Simulation summary

* zincblende CdTe, +2.4% uniaxial strain along [110]: bond-order (force field) cell volume per atom 34.4 Å³/atom [observed: unstrained CdTe (F-43m): volume 34.01 Å³/atom (diffraction)]
* HfSiC₂ in P3m1, #156: r²SCAN cell volume per atom 13.1 Å³/atom